First-principles data

Formula; Space group; Method; Result; experimental value
CoFeFrAs2; #129; DFT-PBE; "density 7.06 g/cc; N(EF) 0.47 per eV per atom"; -
Nb2SrBa2O8; #166; DFT (r2SCAN); volume per atom 17.0 Å³/atom; -
Ga5P3Se3; #24; hybrid DFT (HSE06); calculated band gap 2.00 eV; -
TaMn2O6; #136; DFT (r2SCAN); formation energy -2.44 eV per atom; -
lead monoxide; #2; r2SCAN+rVV10; calculated minimum vertical gap between the valence and conduction bands 2.28 eV; PbO (P4/nmm): smallest direct gap = 2.84 eV (300 K, optical absorption)
Zr2Ag3F14; #12; DFT-PBE; "maximum local magnetic moment 0.55 μ_B; volume magnetization μ0M 0.00 T; lowest energy among non-FM spin configurations, referenced to FM -15 meV per magnetic atom"; -
4H-silicon carbide; -; DFT (r2SCAN); "density 3.22 g/cc; energy relative to competing phases -299 meV/atom; atomisation energy per atom 6.44 eV per atom"; "density = 3.2 g/cm³ (4H); SiC (zinc blende, F-43m): cohesive energy = 1185 kJ/mol"
Lu3GdS6; #146; DFT-PBE; calculated band gap 1.68 eV; -
BiCs4Br3; #12; HSE06+D3; "calculated minimum vertical gap between the valence and conduction bands 0.82 eV; density 5.10 g/cc; energy relative to competing phases 35 meV/atom"; -
ZrHfN2; #123; DFT (r2SCAN); magnetization M 0.00 μB per atom; -
MnNiLi2O4; #10; r2SCAN+U; calculated band gap 1.04 eV; -
Ho3HgN; Cmcm; DFT (r2SCAN); unsigned volume change on fluorine uptake, per atom taken up 7.0 Å³; -
alpha-lead tetrafluorostannate; #129; DD-r2SCANH with spin-orbit coupling; calculated band gap 5.22 eV; PbSnF4 (fluorite, Fm-3m): band gap = 3.5 eV (quenched to room temperature)
OsAcSr2O6; #14; DFT (r2SCAN); magnetization M 0.00 μB per atom; -
A15 PtMo3; #223; DFT (r2SCAN); magnetization M 0.00 μB per atom; -
Cu3BrCl2; #36; r2SCAN+rVV10; bulk modulus B0 58 GPa; -